{"formula": "SrSnN2", "sg": "I-42d", "xc": "r²SCAN", "hole mass (harmonic mean over directions) [m_e]": 0.739}
{"formula": "Ti2InN", "sg": "C2/m", "xc": "SG4", "volume [Å³ per atom]": 14}
{"formula": "CaCd3F4Cl4", "sg": "Pm", "xc": "rVV10", "mean electron mass [electron masses]": 0.41}
{"formula": "InAlAsBi", "sg": "Pmmn", "xc": "r2SCAN-L", "remark": "doubtful: the cells may differ in a second way, such as a distortion that only some of them made, so their differences needn't come from the stated change", "density of states within about 0.2 eV of the Fermi level [states/eV per atom]": 0.333}
{"formula": "ScGa2Al2N5", "sg": "R3m", "case": "+1% biaxial strain in the (0001) plane", "xc": "vdW-DF-cx", "theoretical smallest direct gap [eV]": 2.592}
{"formula": "Y4AsP2Se", "sg": "P2/m", "xc": "r2SCAN+D3(BJ)", "density of states within about 0.2 eV of the Fermi level [states/eV per atom]": 0.208}
{"formula": "Ba2BiSbO6", "sg": "R-3", "xc": "GGA-PBEsol", "remark": "without LO-TO splitting", "top optical phonon [cm⁻¹]": 656}
{"formula": "FrInTe2", "sg": "P63/mmc", "xc": "GGA-PBEsol", "remark": "doubtful", "mean electron mass [electron masses]": 0.29}
{"formula": "ZrSn2O6", "sg": "P-31m", "case": "on the lattice of ZrGe2O6", "xc": "Hartree-Fock", "theoretical band gap [eV]": 16.0}
{"formula": "W3Fe", "sg": "R-3m", "xc": "HSE", "theoretical band gap [eV]": 0.0}
{"formula": "Hf2WN", "sg": "Immm", "xc": "DFT-LDA", "density of states within about 0.2 eV of the Fermi level [states/eV per atom]": 0.573, "mean Fermi velocity [10⁵ m/s]": 3.363}
{"formula": "PtCd5", "sg": "P-6m2", "xc": "r2SCAN-L", "density of states within about 0.2 eV of the Fermi level [states/eV per atom]": 0.343}
{"formula": "LiAgGa2S4", "sg": "I-4", "case": "on the lattice of LiAgGa2Se4", "xc": "HSE", "theoretical smallest direct gap [eV]": 2.652}
{"formula": "Mo2IrSi3", "sg": "P4/mmm", "xc": "PBEsol+DMFT", "largest lasting moment of a d shell in the paramagnet [μB]": 0.127, "largest instantaneous moment of a d shell [μB]": 1.727, "mass enhancement of the quasiparticles": 1.102}
{"formula": "MoNi3", "sg": "I4/mmm", "case": "on the lattice of MoPt3", "xc": "SCAN+rVV10", "net moment [μB per atom]": 0.1}
{"formula": "MgRhZn", "sg": "Imma", "xc": "WC", "volume [Å³ per atom]": 15}
{"formula": "ScRh5", "sg": "Cmmm", "xc": "r²SCAN", "density [g/cm³]": 10.69, "mean distance to the nearest neighbour [Å]": 2.683, "mean distance from Sc to its 12 nearest neighbours [Å]": 2.763}
{"formula": "MgHf3C4", "sg": "Pm-3m", "xc": "HISS", "theoretical band gap [eV]": 0.0}
{"formula": "In2Al3As3P2", "sg": "R3m", "case": "+0.5% biaxial strain in the (0001) plane", "xc": "HSE", "theoretical band gap [eV]": 2.1}
{"formula": "GeCl4", "sg": "C2/c", "case": "at 3 GPa", "xc": "rVV10", "volume [Å³ per atom]": 24, "experimental value": "GeCl4 (P21/c) at ambient pressure: volume = 29.76 Å³/atom (193 K, diffraction)"}
{"formula": "BaMoRuAs2", "sg": "I-4m2", "xc": "r²SCAN", "volume [Å³ per atom]": 22}
{"formula": "MgTiPdIn", "sg": "P4mm", "xc": "PET-OMat-S (machine-learned potential)", "remark": "without LO-TO splitting", "top optical phonon [cm⁻¹]": 238}
{"formula": "Li3InAl2Te6", "sg": "I-4", "xc": "SCAN", "hole mass (harmonic mean over directions) [m_e]": 0.462}
{"formula": "TaCu", "sg": "Pnma", "xc": "GGA-PBEsol", "remark": "without LO-TO splitting", "top optical phonon [cm⁻¹]": 231}
{"formula": "In4GaPSb4", "sg": "R3m", "xc": "HSE", "volume [Å³ per atom]": 32}
{"formula": "CaPd2AgZn2", "sg": "P-3m1", "xc": "DFT-LDA", "volume [Å³ per atom]": 17}
{"formula": "Ti3Cu4", "sg": "I4/mmm", "case": "+0.5% uniaxial strain along [001]", "xc": "EAM (force field)", "remark": "doubtful: it relaxed to a cell whose proportions differ from the given one's by over 8%", "lowest optical phonon at the zone centre (negative if imaginary) [cm⁻¹]": 97.99}
{"formula": "Sr2SnPbSi", "sg": "Pm", "case": "-1.2% biaxial strain in the (010) plane", "xc": "HSE", "volume [Å³ per atom]": 31}
{"formula": "ordered MgSe0.5Te0.5", "sg": "R3m", "xc": "HSE", "theoretical band gap [eV]": 2.6}
{"formula": "Ti2Sn", "sg": "P6_3/mmc", "xc": "GGA-PBEsol", "remark": "without LO-TO splitting", "top optical phonon [cm⁻¹]": 287}
{"formula": "Cd6SSe4Te", "sg": "P3m1", "xc": "r2SCAN+rVV10", "volume [Å³ per atom]": 29}
{"formula": "In2AlNSb2", "sg": "P3m1", "xc": "r2SCAN+rVV10", "theoretical band gap [eV]": 0.0}